formula	symmetry	system	theory	remark	result	measured
ordered Si₀.₅Ge₀.₅	Amm2	-	DFT (LDA)	-	calculated minimum vertical band gap 0.552 eV	-
GaAl3N3As	Cm	at 6 GPa	SevenNet-0 (machine-learned potential)	without LO-TO splitting	maximum zone-center phonon frequency (no LO-TO splitting) 628 1/cm	-
ordered V₂Ge₀.₅Si₀.₅N	P6̄m2	-	DFT (r2SCAN)	-	near-Fermi-level density of states (DOS, window half-width ≈ 0.2 eV) 0.812 states/eV per atom	-
Cu₂CdSiS₂Te₂	C2	-2% uniaxial strain along [001]	DD-r²SCANH	-	calculated band gap 1.8 eV	-
HgGaS₂	I4/mcm	-	PET-OMAD-S (machine-learned potential)	-	elastic constant C44 16.17 GPa; Voigt-Reuss-Hill Poisson ratio ν_VRH 0.284; vL (polycrystal) 3.296 km s⁻¹; polycrystalline shear wave velocity 1.809 km s⁻¹; θD from elastic constants 216.4 K	-
ordered Sc₂In₀.₅Al₀.₂₅Ga₀.₂₅	Imm2	-	DFT (PBEsol)	-	ΔEf -0.4 eV atom⁻¹	-
SrMg₂AsP	P3̄m1	2 + 2 superlattice	PBEsol+D3	-	direction-averaged hole mass mh (harmonic mean) 0.285 m_e	-
titanium(IV) nitride	R3̄m	-	DFT (PBEsol)	-	ΔEf -1.4 eV atom⁻¹	-
hexagonal chromium disilicide	-	at 15 GPa	DFT (r2SCAN)	-	calculated minimum vertical band gap 0.861 eV	CrSi2 (P6222) at ambient pressure: smallest direct gap 0.67 eV (optical absorption)
Nb₄C₃	C2/m	-	DFT (PBEsol)	-	electron-phonon coupling constant λ 0.455; electronic mean free path at T = 300 K 6.524 nm	-
ZrTa₂PdZn₂	I4mm	-	DFT (r2SCAN)	-	volumetric mass density 11.36 g/cc; mean nearest-neighbor separation 2.748 angstrom; unit-cell edge length a 4.882 angstrom; unit cell dimension c 16.93 angstrom; average distance between Zr and its 8 nearest neighbours 2.831 angstrom; average distance between Ta and its 8 nearest neighbours 2.796 angstrom	-
In₂HfN₃	P3̄m1	-	DFT (PBEsol)	-	near-Fermi-level density of states (DOS, window half-width ≈ 0.2 eV) 0.304 states/eV per atom; Voigt–Reuss–Hill shear modulus 80.06 GPa; elastic constant C44 54.51 GPa; polycrystalline shear wave velocity 2.836 km s⁻¹; θD from elastic constants 401.8 K	-
ordered CuAlSe₀.₅S₁.₅	C2	-1% uniaxial strain along [010]	SOGGA	-	calculated band gap 1.5 eV	-
Ca₂TeF₂	Fmmm	-	r²SCAN+D3(BJ)	-	average electronic part of the relative permittivity 4.584; n_avg (long-wavelength limit, mean over directions) 2.141	-
Ag₂CuAl₃	Pm	-	DFT (r2SCAN)	-	near-Fermi-level density of states (DOS, window half-width ≈ 0.2 eV) 0.295 states/eV per atom; orientationally averaged unscreened plasma frequency 6.241 eV; product of resistivity and electron mean free path, averaged over directions 12.38 10⁻¹⁶ Ω m²	-
Cu₂HgTe₂	Pmmn	-	DFT (r2SCAN)	-	ΔEf 0.0 eV atom⁻¹	-
spinel magnesium orthogermanate	-	-	vdW-DF-cx	doubtful: it includes the strain energy of another functional's geometry	ΔEf -2.4 eV atom⁻¹	-
BiTlSe₃	R3m	on the lattice of BiInSe3	rVV10	without LO-TO splitting	maximum zone-center phonon frequency (no LO-TO splitting) 165 1/cm	-
BaSrNb2O6	Fm-3m	at 10 GPa	DFT (LDA)	-	near-Fermi-level density of states (DOS, window half-width ≈ 0.2 eV) 0.210 states/eV per atom	-
HfZrSi	Ima2	-	DFT (r2SCAN)	-	volumetric mass density 8.686 g/cc; mean nearest-neighbor separation 2.743 angstrom; average distance between Hf and its 15 nearest neighbours 3.192 angstrom; average distance between Zr and its 15 nearest neighbours 3.192 angstrom	-
potassium niobium oxide	P4mm	-	MACE-MPA-0 (machine-learned potential)	-	volume 14 Å³ per atom	volume 12.98 Å³/atom (diffraction)
Ba₆S₅Te	C2/m	-	rev-vdW-DF2	-	volume 35 Å³ per atom	-
Mg2CdNi3Zn2	Immm	-	DFT (PBEsol)	-	near-Fermi-level density of states (DOS, window half-width ≈ 0.2 eV) 0.355 states/eV per atom	-
Hf4Zr	I4/m	-	hybrid DFT (HSE06)	-	volume 23 Å³ per atom	-
SiSSe	C2/m	at 2 GPa	PET-OMat-S+D3(BJ) (machine-learned potential)	-	wavenumber of the lowest-lying optical phonon at the Brillouin zone centre (negative if imaginary) 78.93 1/cm	-
Sc₂Pd₂Zn	Immm	on the lattice of Sc2Ni2Zn	MS-PBEl	-	near-Fermi-level density of states (DOS, window half-width ≈ 0.2 eV) 0.575 states/eV per atom	-
IrCu₈	I4/mmm	+1.5% uniaxial strain along [110], other dimensions held	DFT (r2SCAN)	-	mean nearest-neighbor separation 2.533 angstrom; minimum first-shell distance around Ir 2.582 angstrom; longest Ir bond length in the first coordination shell 2.601 angstrom	-
Pd₂Ni₃In₃	P6̄2m	-	PBEsol+SOC	-	near-Fermi-level density of states (DOS, window half-width ≈ 0.2 eV) 0.509 states/eV per atom	-
inverse Heusler Mn₂FeAl	-	on the lattice of Mn2FeGa	HSE12	doubtful	wavenumber of the lowest-lying optical phonon at the Brillouin zone centre (negative if imaginary) 162.5 1/cm	-
In₃Te₄	R3̄m	-1.5% uniaxial strain along [1-100]	r²SCAN+D3(BJ)	-	near-Fermi-level density of states (DOS, window half-width ≈ 0.2 eV) 0.201 states/eV per atom; E(ε) − E(0) 1.241 meV per atom; uniaxial stress (tension positive) -0.926 GPa	-
Ga₃NP₂	Imm2	-0.8% biaxial strain in the (001) plane	DFT (PBEsol)	-	volume 17 Å³ per atom	-
In₂Ga₄P₃Sb₃	P3m1	-	PET-OMat-S (machine-learned potential)	-	volume 27 Å³ per atom	-